First-principles data

Q: What does PBE give for GeSc2SeTe3 in Imm2 (at 0.5 GPa)?
A: The volume per atom is 27.9 Å3/atom.

Q: What does PET-OMat-S+D3(BJ) (machine-learned potential) give for MgZn3O4 in P3m1 (+1% biaxial strain in the (0001) plane)?
A: The volume per atom is 12.2 Å3/atom.

Q: What does EAM (force field) give for FePtNi2 in No. 65?
A: The volume per atom is 11.4 Å3/atom.

Task: estimate the Stillinger-Weber (force field) result for ordered Cd0.5Hg0.5Se0.5Te0.5 in No. 156.
Answer: volume per atom 30.9 Å3/atom

Task: estimate the MACE-MPA-0 (machine-learned potential) result for TiMoCo2Si2 in No. 31.
Answer: volume per atom 12.6 Å3/atom

Q: What does PBE give for In3AsSb2 in No. 156?
A: The volume per atom is 34.6 Å3/atom.

Q: What does LDA give for ordered Ge0.5Sn0.5O2 in No. 65?
A: The volume per atom is 10.4 Å3/atom.

Q: What does LDA give for SiP2O7 in No. 176?
A: The volume per atom is 11.2 Å3/atom.
When SiP2O7 (P21/c) is measured, the volume is 10.88 Å³/atom (diffraction).